Simulation summary

HfAu2Zn (P4/mmm)
functional: DFT-r2SCAN
atomic volume: 17.3 Å3/atom

YAlO3 (Pnma), +2.4% uniaxial strain along [100]
functional: r2SCAN+D3(BJ)
atomic volume: 10.2 Å3/atom
experiment: unstrained YAlO3 (P63/mmc): volume = 12.34 Å³/atom (diffraction)

Ga3In2N4Sb (Cm)
functional: DFT-PBEsol
atomic volume: 15.4 Å3/atom

tungsten mononitride (Cm)
functional: PET-OMat-S (machine-learned potential)
atomic volume: 11.1 Å3/atom
experiment: WN (P-6m2): volume = 10.23 Å³/atom (diffraction)

MgGaAlS3Te (P1)
functional: PET-OMAD-S+D3(BJ) (machine-learned potential)
atomic volume: 23.0 Å3/atom

TiSnO4 (I41md)
functional: DFT-r2SCAN
atomic volume: 11.3 Å3/atom

HgZnS2 (R3m)
functional: AM05
atomic volume: 22.4 Å3/atom

PbSnSeTe (P21/m)
functional: DFT-r2SCAN
atomic volume: 30.9 Å3/atom

LaCr2Si2C (P4/mmm)
functional: MACE-MPA-0 (machine-learned potential)
atomic volume: 14.7 Å3/atom

BaZnGe (P63/mmc), (0001)-plane biaxial strain: +2.4%
functional: DFT (LDA)
atomic volume: 26.5 Å3/atom
experiment: unstrained BaZnGe (P63/mmc): volume = 27.68 Å³/atom (diffraction)

Cd2SnSiN4 (I-4)
functional: PET-OMAD-S (machine-learned potential)
atomic volume: 13.5 Å3/atom

Au2InSnSb2 (R3m)
functional: HISS
remark: doubtful: it relaxed to a cell whose proportions differ from the given one's by over 8%
atomic volume: 25.6 Å3/atom

Hf2InN (P63/mmc), +2% biaxial strain in the (11-20) plane
functional: PET-MAD-S 1.6 (machine-learned potential)
atomic volume: 17.4 Å3/atom

α-NSe, at p = 1 GPa
functional: HSE06+D3(BJ)
atomic volume: 16.4 Å3/atom

NaBC (P63/mmc)
functional: PET-OMAD-S (machine-learned potential)
atomic volume: 9.5 Å3/atom

gamma′-TaCo3, (111)-plane biaxial strain: +2.4%
functional: EAM (force field)
atomic volume: 12.7 Å3/atom
experiment: unstrained TaCo3 (Pm-3m): volume = 12.36 Å³/atom (diffraction)